DFT-PBEsol gives a carbon-for-gallium substitution (site 2 of 2) in monoclinic CaGa4O7 (C2/c, monoclinic) (sublattice concentration 1/8) a substitutional energy of 4.0 eV.

EAM (force field) predicts that Pt5NiCu6 (Immm) has a shear modulus (VRH average) of 48.65 GPa, a Young's modulus (Voigt–Reuss–Hill average) of 133.9 GPa, a VRH Poisson's ratio of 0.376, a longitudinal sound velocity vl (polycrystalline) of 3.946 km/s, a vt (polycrystal) of 1.756 km/s and a θD from elastic constants of 254.8 K.

MACE-MPA-0 (machine-learned potential) gives tetragonal MgLaInSiO6 (I-4, tetragonal) a ΔEf of -2.7 eV per atom.

DFT-PBEsol gives a (11-20)-cut slab of FrCrSe2 (about 8 Å thick, orientation given in the ordered crystal's axes, with sodium in place of the outermost francium) a magnetic moment per atom of 0.8 μB per atom.

SCAN+rVV10 predicts that trigonal Ni5AgIn9 (P31m, trigonal) has a DOS within ~0.4 eV of EF of 0.289 states/eV per atom.

DFT-HSE06 predicts that a zirconium-for-zinc substitution in stannite-type Cu2ZnGeTe4 (sublattice concentration 1/4) (remark: doubtful: it includes the strain energy of another functional's geometry) has a substitutional energy of 0.3 eV.

rev-vdW-DF2 predicts that Cu2BrCl3 (Pm) has a DOS within ~0.4 eV of EF of 0.562 states/eV per atom, a spin polarisation of the electronic states near the Fermi level of -7.64 % and a largest local spin magnetic moment μ_spin of 0.448 μ_B.

DFT-r2SCAN gives a gold-for-rhodium substitution in hexagonal Rh3Co (P63/mmc, hexagonal) (sublattice concentration 1/18) (remark: doubtful: two programs disagree under PBEsol) a substitutional energy of 0.7 eV.

DFT-r2SCAN predicts that rock-salt GaAs (Fm-3m, cubic) has a V/N of 19 A^3/atom. In experiments on GaAs (F-43m), the volume is 22.59 Å³/atom (diffraction).

DFT-r2SCAN gives a tin-for-vanadium substitution (12-fold site) in monoclinic LaVOSe2 (C2/m, monoclinic) (sublattice concentration 1/6) a spin polarisation of the electronic states near the Fermi level of 84.51 %, a total spin magnetic moment of the cell of 11.06 μ_B and a largest local spin magnetic moment μ_spin of 2.171 μ_B.

DFT-PBEsol predicts that monoclinic In3AlN2P2 (Cm, monoclinic) has a DOS within ~0.4 eV of EF of 0.076 states/eV per atom.

DFT-r2SCAN gives monoclinic RhPt8Pd2 (C2/m, monoclinic) a DOS within ~0.4 eV of EF of 1.507 states/eV per atom.